Computed values

formula  symmetry  case  experimental value  method  remark  calculated band gap [eV]
TlSe-type thallium monosulfide  -  under 4 GPa  TlS (I4/mcm) at ambient pressure: band gap = 0.9 eV  r²SCAN  -  0.26
HfSnO₄  Cmmm  -  -  GW (G0W0 from PBE)  -  3.93
SnZrS₂Se₂  -  atomically thin sheet  -  HSE06  doubtful: the step to a band edge, which was taken from another method's bands, may not hold here  0.17
In2GaAlO6  Cm  -3% uniaxial strain along [010]  -  PBEsol  -  1.42
NiCoSi₄  C2/m  +1.5% [001] uniaxial strain  -  revPBE  -  0.00
Ge₈SSe₇  Pm  biaxially strained by -3% in the (001) plane  -  HSE06@PBE  doubtful: the step to a band edge, which was taken from another method's bands, may not hold here  0.43
CdB₂CGe  Ima2  under 9 GPa  -  PBEsol  -  0.00
HfZrO₄ (HZO)  P2₁/m  cell parameters taken from HfTiO₄  -  r²SCAN  -  5.28
Al₂GaYN₄  P4̄2m  ε = +1% along [001], all other strain components zero  -  LAK  -  2.63
Cd₂SeS  P4̄m2  biaxially strained by +1.5% in the (001) plane  -  GW (G0W0 from LDA)  -  1.34
PtSnS₄  P3̄m1  -  -  HSE06@PBE  -  1.30
ZnMg₂O₃  C2/m  ordered C2/m structure with 44% unlike-atom pairs  -  HSE06@PBE  -  5.03
AgAlSSe  R3m  +3% biaxial strain in the (0001) plane  -  HSEsol  -  0.16
B1 silver chloride  -  -  band gap = 3.0 eV  GW (G0W0 from LDA)  -  2.38
FeOsSb₃As  Pm  -1.5% [010] uniaxial strain  -  PBEsol  -  0.00
CdSnSi2O6  C2/c  +2.4% biaxial strain in the (001) plane, other dimensions held  -  r²SCAN  -  3.19